Calculated properties

Within r2SCAN, tetragonal CaZn2As2 (P4/nmm, no. 129) (fixed CaCu2As2 cell) (remark: doubtful) is found to have an electronic density of states near the Fermi level (within about 0.2 eV) of 0.533 states/eV per atom.
monoclinic Co2Pt2PdMn2Ni (C2/m, no. 12) was studied in r2SCAN, where its electronic density of states near the Fermi level (within about 0.2 eV) equals 0.501 states/eV per atom, its spin polarization near the Fermi level equals -38.45 %, its G_Hill equals 80.26 GPa, its modulus of elasticity (Hill average) equals 209.3 GPa, its largest local spin magnetic moment μ_spin equals 3.967 Bohr magnetons and its νH equals 0.304.
tetragonal MnNi6Ga (P4/mmm, no. 123) (under uniaxial strain of -2.4% in the [001] direction) was studied in rMS-RPBEl, where its electronic density of states near the Fermi level (within about 0.2 eV) equals 0.583 states/eV per atom, its spin polarization near the Fermi level equals -21.26 % and its largest local spin magnetic moment μ_spin equals 3.394 Bohr magnetons.
orthorhombic Ta3VCo2 (Fmm2, no. 42) (under uniaxial strain of +0.5% in the [001] direction) was studied in optPBE-vdW, where its electronic density of states near the Fermi level (within about 0.2 eV) equals 0.956 states/eV per atom, its total energy per atom referenced to zero strain equals 0.191 meV per atom and its uniaxial stress (+ tensile, − compressive) equals 0.863 GPa.
trigonal ThCu2Sb2 (P-3m1, no. 164) (+0.75% (0001) biaxial strain) was studied in r2SCAN, where its electronic density of states near the Fermi level (within about 0.2 eV) equals 0.085 states/eV per atom, its total energy per atom referenced to zero strain equals 1.349 meV per atom and its ⟨σ∥⟩ (tension positive) equals 1.374 GPa.
cubic CoNi (Pm-3m, no. 221) was studied in LDA, where its electronic density of states near the Fermi level (within about 0.2 eV) equals 1.902 states/eV per atom, its avg. Fermi velocity vF equals 1.944 10⁵ m/s, its spin polarization near the Fermi level equals -83.32 % and its largest local spin magnetic moment μ_spin equals 1.649 Bohr magnetons. Measurements on CoNi (Fm-3m) find an ordered moment of 1.8 μB (for Co, neutron diffraction).
trigonal Co4In3Sn2Sb (P3m1, no. 156) was studied in OFR2, where its electronic density of states near the Fermi level (within about 0.2 eV) equals 0.826 states/eV per atom.
Within r2SCAN, monoclinic NbTa4PtAl2 (Pm, no. 6) (fixed NbMo4PtAl2 cell) is found to have an electronic density of states near the Fermi level (within about 0.2 eV) of 0.458 states/eV per atom.
Within LDA, hexagonal NbMoIr6 (P-6m2, no. 187) (remark: doubtful: the average over energy may be far from the value at the Fermi level itself, and can even change the other way) is found to have an electronic density of states near the Fermi level (within about 0.2 eV) of 0.495 states/eV per atom.
Within r2SCAN, rhombohedral dichromium tritelluride (R-3, no. 148) is found to have an electronic density of states near the Fermi level (within about 0.2 eV) of 0.240 states/eV per atom, a spin polarization near the Fermi level of 75.07 % and a largest local spin magnetic moment μ_spin of 3.479 Bohr magnetons. Experimentally, Cr2Te3 (trigonal, Cr-deficient NiAs-type, P-31c) has an ordered moment of 2.6 μB (for Cr, neutron diffraction).
Within PBEsol, tetragonal Fe4CoPdMn2 (I4/mmm, no. 139) (remark: doubtful) is found to have an electronic density of states near the Fermi level (within about 0.2 eV) of 1.179 states/eV per atom, a spin polarization near the Fermi level of -1.03 % and a largest local spin magnetic moment μ_spin of 1.796 Bohr magnetons.
Within HSE06, rhombohedral Ca2TaPbO6 (R3, no. 146) (remark: doubtful: the average over energy may be far from the value at the Fermi level itself, and can even change the other way) is found to have an electronic density of states near the Fermi level (within about 0.2 eV) of 0.324 states/eV per atom.
cubic RhPtAl2 (Fm-3m, no. 225) (fixed RhNiAl2 cell) was studied in r2SCAN, where its electronic density of states near the Fermi level (within about 0.2 eV) equals 0.583 states/eV per atom, its avg. Fermi velocity vF equals 5.168 10⁵ m/s, its c11 equals 267.5 GPa, its c12 equals 335.7 GPa and its c44 equals 150.6 GPa.
Within HSE12s, CaZn (Pm-3m) is found to have an electronic density of states near the Fermi level (within about 0.2 eV) of 0.522 states/eV per atom and an avg. Fermi velocity vF of 9.015 10⁵ m/s.
cubic Ba2HfMoO6 (Fm-3m, no. 225) was studied in PBEsol, where its electronic density of states near the Fermi level (within about 0.2 eV) equals 0.418 states/eV per atom, its G_Hill equals 99.87 GPa, its modulus of elasticity (Hill average) equals 253.8 GPa, its c11 equals 361.1 GPa, its c12 equals 96.07 GPa and its c44 equals 82.53 GPa.
trigonal RuIr (P-3m1, no. 164) (-3% (0001) biaxial strain) was studied in WC (remark: doubtful: the average over energy may be far from the value at the Fermi level itself, and can even change the other way), where its electronic density of states near the Fermi level (within about 0.2 eV) equals 0.899 states/eV per atom.